Calculated properties

compound & symmetry & case & observed & method & remark & cell volume per atom [Å³/atom] \\
\hline
HfZrNi4Si4 & Cmmm & - & - & MACE-MPA-0 (machine-learned potential) & - & 14 \\
Ag$_{2}$ZnSiSSe$_{3}$ & P1, triclinic & - & - & HSE06 & - & 23 \\
cesium lead bromide (CsPbBr$_{3}$) & Cmcm, orthorhombic & -2% [100] uniaxial strain & unstrained CsPbBr3 (Pnma): volume 39.83 Å³/atom (diffraction) & r2SCAN & - & 39 \\
FeS & P-6m2 & - & FeS (P-62c): volume 15.11 Å³/atom (diffraction) & MS1 & not the ground state; doubtful & 15 \\
zirconium cobalt silicide (Zr$_{3}$Co$_{4}$Si$_{4}$) & Immm, orthorhombic & (001) plane strained biaxially by -2.4% & - & PBEsol & - & 13 \\
magnesium nickel telluride (MgNi$_{2}$Te$_{3}$) & P6$_{3}$22, hexagonal & (0001) plane strained biaxially by +0.8% & - & PET-OMat-S (machine-learned potential) & - & 21 \\
IrIn$_{2}$ intermetallic & Fddd, orthorhombic & - & - & PBEsol & - & 20 \\
MnPd$_{3}$Ni$_{4}$ intermetallic & Immm, orthorhombic & - & - & PBEsol & - & 12 \\
Mo$_{6}$Co$_{7}$ intermetallic & R$\bar{3}$m, rhombohedral & +0.8% [0001] uniaxial strain & unstrained Mo6Co7 (R-3m): volume 12.90 Å³/atom (diffraction) & SevenNet-0 (machine-learned potential) & - & 13 \\
K$_{2}$SnCl$_{4}$I$_{2}$ & I4/mmm, tetragonal & - & - & PBEsol+D3(BJ) & - & 30 \\
ordered Ga$_{0.75}$Al$_{0.25}$Se$_{0.75}$S$_{0.25}$ & P3m1, trigonal & under 4.5 GPa & - & r²SCAN+D3(BJ) & - & 22 \\
vanadium iron cobalt germanide (VFeCoGe) & P4mm, tetragonal & - & - & r2SCAN & - & 12 \\
Rh$_{21}$CoPt$_{2}$ intermetallic & Immm, orthorhombic & - & - & SevenNet-l3i5 (machine-learned potential) & - & 14 \\
strontium aluminum niobium oxide (Sr$_{2}$AlNbO$_{6}$) & P4/mmm, tetragonal & +2% [001] uniaxial strain & - & PBEsol & - & 12 \\
ordered PbS$_{0.75}$Te$_{0.25}$ & C2/m, monoclinic & - & - & CHGNet 0.3.0 (machine-learned potential) & - & 29 \\
Cs$_{3}$SO$_{4}$H & P$\bar{4}$3m, cubic & +2% [111] uniaxial strain & - & PBEsol & - & 23 \\